Simulation summary

BLYP run on Sc4S3 (space group Cmmm), +3.38% shear strain between [010] and [100] finished: DOS within ~0.2 eV of E_F = 0.540 states/eV per atom
MACE-MPA-0 (machine-learned potential) run on Mg2HgO3 (space group C2/m) finished: cell volume per atom = 11.7 Å^3/atom
r²SCAN run on A15 trimolybdenum silicide, uniaxially strained by -3% along [001] finished: energy difference ΔE with respect to the unstrained lattice = 19.75 meV per atom, uniaxial tensile stress (negative in compression) = -14.77 GPa
GAM run on tungstic oxide (WO3) (space group P4/nmm) finished: cell volume per atom = 14.7 Å^3/atom [observed: volume = 13.83 Å³/atom (diffraction)]
r²SCAN run on LaMgGa4 (space group P6/mmm) (remark: doubtful) finished: DOS within ~0.2 eV of E_F = 0.369 states/eV per atom
r2SCAN-L run on NbPd2 (space group Immm), at 3 gigapascals finished: DOS within ~0.2 eV of E_F = 0.613 states/eV per atom, average Fermi velocity = 5.501 10⁵ m/s
DFT-LDA run on PdCo2PtSn2 (space group P3m1) finished: DOS within ~0.2 eV of E_F = 0.840 states/eV per atom, spin polarisation of the electronic states near the Fermi level = -13.76 %, maximum local spin moment = 0.163 μ_B
GGA-PBEsol run on rubidium lead tribromide (RbPbBr3) (space group Pnma), keeping the CsPbBr3 lattice finished: hole conductivity effective mass (directional harmonic mean) = 1.669 m_e
r2SCAN+rVV10 run on C2H6Cl5TaS (space group Cmc21) finished: formation enthalpy = -0.81 eV/atom
HSE run on Cs2CeI6 (space group Fm-3m) (remark: doubtful: it includes the strain energy of another functional's geometry) finished: formation enthalpy = -1.62 eV/atom
GW (G0W0 from HSE06) run on CaS2C2O6F6 (space group R-3), -2.4% (0001) biaxial strain finished: calculated E_gap = 10.73 eV
LAK run on ScRuSn5 (space group P4/mmm) finished: DOS within ~0.2 eV of E_F = 0.468 states/eV per atom
r²SCAN run on ScCuSe2 (space group R-3m) finished: cell volume per atom = 25.1 Å^3/atom
GGA-PBEsol run on Zr2IrCo3 (space group R-3m) finished: formation enthalpy = -0.50 eV/atom
HSE run on BiCrCl6 (space group C2), keeping the BiCrBr6 lattice finished: effective mass of electrons = 2.48 m_e
HSE06+D3(BJ) run on TiPtO4 (space group C2/m) (remark: doubtful: it includes the strain energy of another functional's geometry) finished: formation enthalpy = -1.65 eV/atom
PBE0 run on Au2ZnSiSe2Te2 (space group C2) finished: cell volume per atom = 26.8 Å^3/atom
HSE run on AGS (AgGaS2) (space group P3m1), uniaxially strained by -3% along [11-20] finished: lattice parameter a = 3.761 angstrom, c = 6.810 angstrom, calculated density = 5.098 g/cm^3, average nearest-neighbor distance = 2.397 angstrom, shortest Ag–X distance (X in the first shell) = 2.445 angstrom, maximum distance from Ag to its first-shell neighbors = 2.759 angstrom [observed: unstrained AgGaS2 (chalcopyrite, I-42d): density = 4.72 g/cm³ (X-ray)]
HSE run on SrMnP (space group P4/nmm), at 4.5 gigapascals (remark: doubtful: the cell isn't fully relaxed) finished: DOS within ~0.2 eV of E_F = 0.391 states/eV per atom, spin polarisation of the electronic states near the Fermi level = -38.43 %, maximum local spin moment = 3.732 μ_B
r²SCAN run on Ta3W2Mo (space group Cmmm), -1% (100) biaxial strain finished: calculated E_gap = 0.00 eV
GGA-PBEsol run on rhombohedral Lu6MoO12 (space group R-3) (remark: doubtful) finished: effective mass of electrons = 2.49 m_e
GGA-PBEsol run on MnFeRhGe (space group F-43m), -1.6% (111) biaxial strain finished: net magnetization = 1.01 μB per atom
r2SCAN+D3(BJ) run on Hf2PtS2Se4 (space group Cm), +1% uniaxial strain along [001] finished: maximum distance from Se to its first-shell neighbors = 2.711 angstrom, average lateral strain = -0.277 %
HSE run on BiVCl6 (space group R-3) finished: maximum local spin moment = 1.878 μ_B